Formula & Symmetry & observed & Method & Average volume per atom [Å3/atom] \\
\hline
tetragonal RuGa3 & P4_2/mnm & volume = 17.56 Å³/atom (diffraction) & r2SCAN & 18 \\